At the PBE level, cadmium indate (CdIn$_2$O$_4$) [Fd$\bar{3}$m] (lattice fixed to that of CdGa$_2$O$_4$) shows a computed energy gap of 1.67 eV.
According to PBEsol, TiTaRuAl [P4mm] has a bulk elastic modulus of 160 GPa.
According to PBE, Hg$_2$STe [P3m1] (+2% uniaxial strain parallel to [0001]) has a mean atomic volume of 32.5 Å³/atom.
According to LDA (VWN), ilmenite-type CoMnO$_3$ (biaxially strained by +1.6% in the (0001) plane) (remark: not the ground state) has a DOS within ~0.2 eV of E$_F$ of 1.061 states/eV per atom, a spin polarisation near the Fermi level of -41.19 % and a maximum atom-resolved spin moment of 2.506 Bohr magnetons.
According to SevenNet-l3i5 (machine-learned potential), Mn$_2$ZrTiO$_6$ [R3] (remark: not the ground state) has a c$_{44}$ of 40.09 GPa, a Poisson's ratio from the Hill-averaged bulk and shear moduli of 0.349, a longitudinal sound velocity v$_l$ (polycrystalline) of 6.686 km s⁻¹, a speed of sound (shear waves, polycrystal) of 3.223 km s⁻¹ and a Debye temperature Θ$_D$ from the average sound velocity of 471.3 K.
According to r2SCAN, TiMg [R-3m] has a DOS within ~0.2 eV of E$_F$ of 0.740 states/eV per atom.
In the lab, TaP (tetragonal, I41md) shows a density of 11.15 g/cm³. According to PBE, tantalum phosphide (TaP) [P$\bar{6}$2m] has a volumetric mass density of 9.747 g/cm3, a mean nearest-neighbor separation of 2.439 Å, an a-axis lattice constant of 6.215 Å, a lattice parameter c of 3.238 Å and an average P-site bond length (5 nearest neighbors) of 2.494 Å.
At the PBE level, CuAl$_4$ [Ccce] (lattice fixed to that of PtAl$_4$) shows a computed energy gap of 0.00 eV.
Experiment gives unstrained C (diamond, Fd-3m) a band gap of 5.45 eV. According to SCC-DFTB (tight binding), C [Fd-3m] (+3.6% biaxial strain in the (001) plane, other dimensions held) has a computed energy gap of 5.69 eV.
At the PBEsol level, CdNiSeTe [R3m] shows a formation energy per atom of -0.10 eV per atom.
At the PBEsol level, TaMoSe$_4$ [P$\bar{6}$m2] (+0.8% uniaxial strain parallel to [11$\bar{2}$0]) shows a DOS within ~0.2 eV of E$_F$ of 0.425 states/eV per atom.
At the rSCAN level, Ti$_3$NiSi$_4$ [Pmc2$_1$] shows a mean atomic volume of 14.2 Å³/atom.
According to PW91, Na$_6$PBi [R$\bar{3}$m] (biaxially strained by +3.6% in the (0001) plane) has an energy relative to the unstrained structure of 10.50 meV atom⁻¹ and an average in-plane stress (σ$_{xx}$ + σ$_{yy}$)/2 (tensile > 0) of 1.684 GPa.
At the PBEsol level, BaZnCO$_3$F$_2$ [P6$_3$/m] (under biaxial strain of +3% in the (10$\bar{1}$0) plane, other dimensions fixed) shows a hole effective mass (harmonic mean over directions) of 4.817 m0, an energy relative to the unstrained structure of 7.903 meV atom⁻¹ and an average in-plane stress (σ$_{xx}$ + σ$_{yy}$)/2 (tensile > 0) of 3.605 GPa.
At the PBE level, Cs$_3$RbCl$_4$ [Cmmm] (biaxially strained by +2% in the (001) plane) shows an energy relative to the unstrained structure of 2.825 meV atom⁻¹ and an average in-plane stress (σ$_{xx}$ + σ$_{yy}$)/2 (tensile > 0) of 0.703 GPa.
At the PBE level, SrMgOS [R3m] (under an applied pressure of 4 GPa) shows a computed energy gap of 2.37 eV.
At the SevenNet-0+D3(BJ) (machine-learned potential) level, a two-dimensional crystal of bismuth chloride (BiCl$_3$) (remark: without LO-TO splitting) shows an ω$_{max}$(Γ) of 252 cm⁻¹.
According to PET-OMAD-S (machine-learned potential), Ca$_2$AuAg [Fm$\bar{3}$m] has a mean atomic volume of 23.3 Å³/atom.
At the PBE level, TiSi$_2$O$_6$ [C222] (under an applied pressure of 4 GPa) shows a computed energy gap of 4.30 eV.
At the PET-MAD-S 1.6 (machine-learned potential) level, rock salt yttrium nitride shows a bulk elastic modulus of 149 GPa.
According to PBEsol, MgCdTe$_2$ [P$\bar{4}$m2] has a computed energy gap of 1.42 eV.
Measurements on unstrained CuBiSCl2 (Cmcm) find a volume of 21.81 Å³/atom (diffraction). According to PBE, CuBiSCl$_2$ [Cmcm] (-2% uniaxial strain parallel to [010]) has a mean atomic volume of 22.4 Å³/atom.
According to WC, Sc$_4$InN$_5$ [R$\bar{3}$m] has a m$_e$* of 0.37 m0.
At the PBE+D3(BJ) level, PbZnI4 [R-3m] shows a volumetric mass density of 6.002 g/cm3, a mean nearest-neighbor separation of 3.049 Å, an a-axis lattice constant of 4.223 Å, a lattice parameter c of 41.94 Å and an average Zn-site bond length (6 nearest neighbors) of 2.897 Å.
According to PBE, Be$_3$ZnSe$_4$ [P3m1] (remark: doubtful: it includes the strain energy of another functional's geometry) has a formation energy per atom of -0.73 eV per atom.
At the PET-MAD-S 1.6 (machine-learned potential) level, Pb$_2$In [I4/mmm] (remark: without LO-TO splitting) shows an ω$_{max}$(Γ) of 72 cm⁻¹.
According to LDA, Fe2SbTe [P-6m2] has a total magnetic moment per atom of 0.58 μ_B/atom.
At the SevenNet-l3i5 (machine-learned potential) level, CdZnO2 [Pmc21] shows a formation energy per atom of -1.21 eV per atom.
According to GFN1-xTB (tight binding), CSi$_7$ [I$\bar{4}$2m] has a shear modulus (VRH average) of 56.44 GPa, a Young's modulus (Voigt–Reuss–Hill average) of 144.3 GPa, a c$_{11}$ of 161.2 GPa, a c$_{12}$ of 81.64 GPa and a c$_{13}$ of 82.56 GPa.
At the LDA level, NbWS$_2$Se$_2$ [P3m1] (remark: doubtful: it includes the strain energy of another functional's geometry) shows a formation energy per atom of -0.96 eV per atom.
At the PBEsol level, Ru$_5$Cu$_2$Al$_3$ [P2/m] (under an applied pressure of 5 GPa) shows a longest Ru bond length in the first coordination shell of 2.960 Å and a relative volume change of -2.071 %.
At the r2SCAN level, ScInN2 [C2/m] (+3% biaxial strain in the (001) plane) shows a longest In bond length in the first coordination shell of 2.414 Å and a strain perpendicular to the (001) plane of -2.281 %.